Simulation summary

1. TaPt [P4/nmm]: PBEsol N(E) within ~0.2 eV of E_F 0.473 states/eV per atom, mean carrier speed at the Fermi energy 5.170 10⁵ m/s, isotropic shear modulus μ (Hill approximation) 88.96 GPa, Hill-averaged Young's modulus 239.0 GPa, C11 313.3 GPa, C12 262.7 GPa
2. KN3 (potassium azide) [R-3m, no. 166]: PBEsol compression modulus 18 GPa; vs expt.: KN3 (I4/mcm): bulk modulus = 18.6 GPa
3. FeSi-type RuGe, +2% uniaxial strain along [111], other dimensions held: PBEsol total energy per atom referenced to zero strain 5.937 meV per atom, uniaxial stress σ (positive in tension) 6.673 GPa
4. AgCoSe2 [C2/m, no. 12]: r2SCAN+rVV10 atomic volume 19.7 Å^3/atom
5. RbScC2S2O4 [P-1]: r2SCAN atomic volume 18.3 Å^3/atom
6. Sc5Te [P4/mmm, no. 123]: PET-OMat-S (machine-learned potential) E_f -0.32 eV atom⁻¹
7. In3GaAlSb5 [Cm]: BLYP calculated band-gap energy 0.00 eV
8. TiWSi [I4mm]: optB88-vdW E_f -0.28 eV atom⁻¹
9. Mn4Pd4BiSb3 [P-43m, no. 215]: PET-OMat-S (machine-learned potential) atomic volume 20.4 Å^3/atom
10. GaAlSb2 [Pmm2]: DD-PBE0 calculated minimum direct band gap 0.873 eV
11. Co3Ga2Al [P4/mmm, no. 123]: PBEsol cell length a 2.837 Å, c lattice constant 8.484 Å, crystallographic density D_x 8.347 g cm⁻³, average distance from each atom to its closest neighbor 2.451 Å
12. TiIrCoGe [I-4m2, no. 119], +2% uniaxial strain along [001], other dimensions held: PET-OMat-S (machine-learned potential) lowest zone-center optical phonon frequency (negative if imaginary) 122.1 cm-1
13. CdLa2 [Cmcm, no. 63]: optB86b-vdW N(E) within ~0.2 eV of E_F 1.030 states/eV per atom
14. SrSnHgO2Cl2 [Cm, no. 8]: r2SCAN m_e* 0.88 m_e
15. RhInBr6 [C2]: r2SCAN+D3(BJ) m_e* 1.83 m_e
16. Sn2BiNbO6 [R3, no. 146]: rVV10 isotropic shear modulus μ (Hill approximation) 20.48 GPa, Hill-averaged Young's modulus 52.65 GPa, C11 135.1 GPa, C12 61.14 GPa, C13 23.88 GPa
17. ordered In0.75Al0.25P0.75Sb0.25 [Pmm2, no. 25], +3% biaxial strain in the (100) plane, other dimensions held: PET-OMat-S+D3(BJ) (machine-learned potential) (remark: without LO-TO splitting) top zone-centre optical mode 357 cm-1
18. Sc3As2 [R-3m, no. 166]: LDA lowest zone-center optical phonon frequency (negative if imaginary) 103.7 cm-1
19. Ti2PdTe3Se3 [R3, no. 146]: HSE06 calculated band-gap energy 0.34 eV
20. Ba2GaNbO6 [Fm-3m, no. 225], +1.5% biaxial strain in the (111) plane: HISS calculated minimum direct band gap 5.408 eV
21. ordered Hg0.2Cd0.8Se [R3m, no. 160]: PET-MAD-S 1.6 (machine-learned potential) lowest zone-center optical phonon frequency (negative if imaginary) 19.06 cm-1, average κ_L at 300 K 1.507 W/m-K, phonon thermal conductivity perpendicular to the c-axis at 300 K 1.745 W/m-K, lattice contribution to the c-axis thermal conductivity at 300 K 1.032 W/m-K, mean κ_lat of the monoisotopic crystal at T = 300 K 1.521 W/m-K
22. K3AuSeS [R3c, no. 161]: LDA (remark: doubtful: it includes the strain energy of another functional's geometry) E_f -0.98 eV atom⁻¹
23. Ga5Al2SbAs6 [R3m, no. 160], +2% uniaxial strain along [11-20]: HISS+SOC calculated minimum direct band gap 0.659 eV, total energy per atom referenced to zero strain 3.735 meV per atom, uniaxial stress σ (positive in tension) 2.512 GPa
24. MgCd2Se3 [Cmc21, no. 36], +2% biaxial strain in the (001) plane, other dimensions held: PET-OMAD-S (machine-learned potential) total energy per atom referenced to zero strain 7.200 meV per atom, mean in-plane stress (negative in compression) 2.028 GPa
25. zincblende cadmium selenide, -1% uniaxial strain along [110]: MACE-MPA-0+D3(BJ) (machine-learned potential) atomic volume 28.9 Å^3/atom; vs expt.: unstrained CdSe (P63mc): volume = 28.05 Å³/atom (diffraction)
26. MoAs2 (molybdenum diarsenide) [C2/m, no. 12], +2.25% shear strain between [001] and [010]: PET-MAD-S 1.6 (machine-learned potential) (remark: without LO-TO splitting) top zone-centre optical mode 274 cm-1
27. ordered Na0.5Li0.5BeSb [P-3m1, no. 164]: HSE06 (remark: without LO-TO splitting) top zone-centre optical mode 502 cm-1
28. Rh5Sn [Cmmm, no. 65]: r2SCAN crystallographic density D_x 11.98 g cm⁻³, average distance from each atom to its closest neighbor 2.695 Å, cell length a 3.873 Å, unit-cell parameter b 11.64 Å, c lattice constant 3.893 Å, average distance from the Sn site to its 12 nearest neighbors 2.768 Å
29. KClF6 [R-3, no. 148]: r2SCAN+D4 lowest zone-center optical phonon frequency (negative if imaginary) 71.15 cm-1, mean electronic dielectric constant ε_∞ 2.507, long-wavelength index of refraction (isotropic average) 1.583, n_e − n_o 0.034
30. alpha-MgH2 [P42/mnm]: HSE06+BSE electron–hole binding energy of the lowest direct excitonic state 0.635 eV, photon energy of the first optically allowed exciton resonance 5.169 eV, real part of the complex refractive index at 589 nm with excitonic effects 2.161; vs expt.: refractive index = 1.95 (at 589 nm, middle principal value)
31. HfB (hafnium monoboride) [Cmcm, no. 63]: PBEsol atomic volume 12.7 Å^3/atom
32. ordered Sr0.5Ca1.5NBr [Pm, no. 6]: PBEsol atomic volume 20.9 Å^3/atom